Calculated properties

According to GW (G₀W₀@HSE06), ordered ZrSi$_{0.5}$Ge$_{0.5}$O$_{4}$ (I$\bar{4}$m2, #119) has a theoretical E$_{g}$ of 7.31 eV.
At the HSE06 level, zinc titanium nitride (ZnTiN$_{2}$) (P3m1, #156) shows a theoretical E$_{g}$ of 2.15 eV.
Experimentally, unstrained Al1 Cu1 (C2/m) has a band gap of 0 eV (metallic, no gap). According to HSE06, Al1 Cu1 (Pm$\bar{3}$m, #221) (under biaxial strain of +2.4% in the (001) plane, other dimensions fixed) has a theoretical E$_{g}$ of 0.00 eV.
According to MN12-L, L12 Pt$_{3}$Ag (under uniaxial strain of +2% in the [110] direction) has a theoretical E$_{g}$ of 0.00 eV.
At the LDA level, AtCl3 (Cmc21) (+3.6% shear strain between [100] and [001]) shows a theoretical E$_{g}$ of 1.06 eV.
According to HSE06, Ga1 Ta1 V1 (Imma, #74) (-1% equibiaxial strain in (100)) has a theoretical E$_{g}$ of 0.00 eV.
At the r2SCAN level, As2 O2 Se3 Sr2 (C2/m, #12) shows a theoretical E$_{g}$ of 1.09 eV.
Experiment gives InP (P63mc) a band gap of 1.42 eV (nanostructure, 300 K, photoluminescence). At the DSH level, wurtzite InP (P63mc) (-2.4% biaxial strain in the (11-20) plane, other dimensions held) shows a theoretical E$_{g}$ of 1.74 eV.
According to HSE06, Au2ScF5 (Immm) (at 6 GPa) has a theoretical E$_{g}$ of 1.44 eV.
As measured, In0.5Al0.5N (alloy, wurtzite, P63mc) has an optical gap of 2.56 eV (film, sputtered on sapphire, degenerate n-type 10^20-10^21 cm-3, Burstein-Moss shifted). At the DD-RSH-CAM level, ordered In$_{0.5}$Al$_{0.5}$N (R3m, #160) (-0.8% equibiaxial strain in (10$\bar{1}$0)) shows a theoretical E$_{g}$ of 2.16 eV.
At the LDA level, ordered Mg$_{0.75}$Cd$_{0.25}$O (Pmmm, #47) (under uniaxial strain of -0.75% in the [100] direction) shows a theoretical E$_{g}$ of 1.87 eV.
According to HISS+SOC, TiNb2B6 (R-3m) has a theoretical E$_{g}$ of 0.00 eV.
According to LDA, In2 N1 Ti6 (P$\bar{3}$m1, #164) (cell parameters taken from Ti$_{6}$Al$_{2}$N) has a theoretical E$_{g}$ of 0.00 eV.
According to r2SCAN+SOC, Ti3PtB4 (Pmmm) has a theoretical E$_{g}$ of 0.00 eV.
According to HSE06, ordered AlSb$_{0.75}$As$_{0.25}$ (R$\bar{3}$m, #166) (at 6 GPa) has a theoretical E$_{g}$ of 0.00 eV.
According to HSE06, O1 Sc3 Zr1 (Pm$\bar{3}$m, #221) (cell parameters taken from Y$_{3}$ZrO) has a theoretical E$_{g}$ of 0.00 eV.
At the HSE06 level, ordered Sc$_{0.5}$Ga$_{0.25}$Al$_{0.25}$N (I$\bar{4}$, #82) (under biaxial strain of +2.4% in the (001) plane, other dimensions fixed) shows a theoretical E$_{g}$ of 3.94 eV.
At the r2SCAN level, ordered Sn$_{0.625}$Si$_{0.375}$ (Cm, #8) (remark: doubtful: the gap is so narrow that the bands may be crossed or inverted) shows a theoretical E$_{g}$ of 0.10 eV.
At the rVV10 level, Hf2 O6 Ti1 (P$\bar{3}$m1, #164) shows a theoretical E$_{g}$ of 2.08 eV.
Experimentally, Zn0.75Cd0.25S (alloy, P63mc) has a band gap of 3.2 eV (film, optical absorption). At the WC level, ordered Zn$_{0.75}$Cd$_{0.25}$S (P$\bar{4}$3m, #215) shows a theoretical E$_{g}$ of 1.62 eV.
Measurements on AlP (F-43m) find a band gap of 2.45 eV (300 K, indirect). According to HSE06, aluminum phosphide (AlP) (P4$_{2}$/mnm, #136) has a theoretical E$_{g}$ of 2.52 eV.
According to HSE06, Ca1 P4 Zn5 (P$\bar{3}$m1, #164) (remark: doubtful) has a theoretical E$_{g}$ of 0.38 eV.
At the PBEsol0 level, ZnBiI (Cmcm) (+1.6% uniaxial strain along [001], other dimensions held) (remark: doubtful) shows a theoretical E$_{g}$ of 0.95 eV.
At the HISS level, Rb3K3TeS2Se3 (R3) shows a theoretical E$_{g}$ of 2.21 eV.
When unstrained CdGeAs2 (chalcopyrite, I-42d) is measured, the band gap is 0.53 eV (298 K). According to HSE06, chalcopyrite cadmium germanium arsenide (under uniaxial strain of +3% in the [110] direction) has a theoretical E$_{g}$ of 0.37 eV.
According to HSE06, Au1 Ni2 Si1 (P4/mmm, #123) has a theoretical E$_{g}$ of 0.00 eV.
At the PBEsol+DMFT level, LuRu (Pm-3m) shows a theoretical E$_{g}$ of 0.00 eV.
At the HISS level, Si1 V5 (Cmmm, #65) shows a theoretical E$_{g}$ of 0.00 eV.
According to r2SCAN, Al4 Ru1 Ti1 (Cmmm, #65) has a theoretical E$_{g}$ of 0.00 eV.
At the PBEsol level, sodium hydrosulfide (NaHS) (I4/m, #87) shows a theoretical E$_{g}$ of 2.80 eV.
According to HSE12s+SOC, Sn3Si5 (R3m) (on the lattice of Ge3Si5) has a theoretical E$_{g}$ of 0.00 eV.
According to GW (G₀W₀@r2SCAN), ordered Sn$_{0.5}$Ge$_{0.5}$O$_{2}$ (I$\bar{4}$m2, #119) (-2.4% equibiaxial strain in (001)) has a theoretical E$_{g}$ of 3.66 eV.